Computed values

Pb2Cd3STe4 (space group R3m)
functional: HSE06
formation energy: -0.4 eV/atom

CuAl2 (copper dialuminide) (space group P2/m)
functional: PET-MAD-S 1.6 (machine-learned potential)
formation energy: -0.1 eV/atom
measured: CuAl2 (θ, I4/mcm): formation enthalpy -40.2 kJ/mol

L12 Pd3Co
functional: r²SCAN+SOC
DOS near EF (about ±0.2 eV): 1.486 states/eV per atom
largest local magnetic moment (spin contribution): 2.256 μ_B
largest orbital moment magnitude on any atom: 0.161 μ_B
measured: Pd3Co (alloy, Fm-3m): ordered moment 2 μB (for Co, neutron diffuse scattering)

Hg3CdTeSSe2 (space group Amm2)
functional: SevenNet-0 (machine-learned potential)
lowest optical phonon frequency at Γ (imaginary shown as negative): 15.83 1/cm